First-principles data

PBE run on Cu3PS4 (Pmn21) finished: lattice constant a = 7.290 Å, b lattice parameter = 6.351 Å, unit-cell parameter c = 6.087 Å [lab value: a = 7.289, b = 6.334, c = 6.083 Å (single crystal, 296 K, single-crystal XRD, on the paper's own axes)]
LAK run on cubic CdAuLi₂ (Fm3̄m), neutral antisite Cd on the Au sublattice (Cd_Au), 32-atom simulation cell finished: electronic density of states near the Fermi level (within about 0.4 eV) = 0.299 states/eV per atom
PBEsol run on L12 Pd₃La (Pm3̄m) (remark: doubtful) finished: electronic density of states near the Fermi level (within about 0.2 eV) = 0.246 states/eV per atom
PBEsol run on güggenite (Cu₂MgO₃), (100) facet, 8.1-Å-thick slab finished: ionization potential (IP) = 4.66 eV
PET-OMat-S (machine-learned potential) run on PdNiSi (P31m), neutral Pd-on-Ni antisite, 27-atom cell, from the pure elements finished: formation enthalpy = -0.02 eV
PET-OMat-S (machine-learned potential) run on orthorhombic GaCl₂ (Pnna) finished: formation energy from the elements = -1.21 eV/atom [lab value: formation enthalpy -168.2 kcal/mol for Ga2Cl4]
PBEsol run on CoNiCuAl3 (Amm2), (010) surface, 4.1 Å film finished: E_surf = 1.75 J m⁻²
PBEsol run on tetragonal CdPt₆Li (P4/mmm), Ni at the Cd position (Ni_Cd), 1 of 4 replaced finished: energy of substitution = 0.54 eV
PBE run on AgAlSeTe (Cc) finished: formation energy from the elements = -0.48 eV/atom
MACE-MPA-0 (machine-learned potential) run on cubic Na₃SbO₃ (I4̄3m), neutral Li at an interstitial site (Liᵢ), 28 atoms per supercell, pure elements as reference finished: formation enthalpy = -0.17 eV
r²SCAN+rVV10 run on monoclinic Ge₂Sb₄Se₃Te₅ (Cm) finished: lattice constant a = 27.42 Å, b lattice parameter = 4.154 Å, unit-cell parameter c = 7.185 Å, crystal density = 6.139 g/cc, average nearest-neighbor distance ⟨dNN⟩ = 2.896 Å, cell angle beta (conventional cell) = 94.95 deg
PBEsol run on 6R-CaSi₂ (R3̄m), (112̄0) facet, 7.7-Å-thick slab finished: E_surf = 1.00 J m⁻²
PET-OMat-S+D3(BJ) (machine-learned potential) run on monoclinic GaIn₅Se₅S (Cm), isolated sheet, 1L nanosheet finished: energy of cleavage = 0.30 J m⁻²
PBE run on rhombohedral NbAlN₂ (R3̄m), (112̄0) facet, 8.6-Å-thick slab finished: WF = 3.59 eV
PBEsol run on orthorhombic CoVSi (Pnma) finished: electronic density of states near the Fermi level (within about 0.4 eV) = 0.750 states/eV per atom
SevenNet-l3i5 (machine-learned potential) run on CoZnTe2 (P-3m1) finished: formation energy from the elements = -0.15 eV/atom